Computed values

| Crystal | Space group | Method | Average volume per atom [Å^3/atom] | experimental value |
|---|---|---|---|---|
| Mo2Nb3W3 | Immm | r2SCAN meta-GGA | 16.5 | - |
| rock-salt RbI | Fm-3m | r2SCAN+rVV10 | 48.7 | volume 49.47 Å³/atom (diffraction) |
| Cs2SiTeS2 | C2/m | r2SCAN+rVV10 | 37.5 | - |
| La6FeAs2 | P-62m | r2SCAN+rVV10 | 27.7 | - |
| Ca(OH)I·4H2O | P-1 | r2SCAN+rVV10 | 10.2 | - |
| AcBa2O6Sb | R-3 | r2SCAN meta-GGA | 16.8 | - |
| CsCuGeF6 | C2 | r2SCAN meta-GGA | 18.5 | - |
| AsN2SnZr4 | P-6m2 | r2SCAN meta-GGA | 16.6 | - |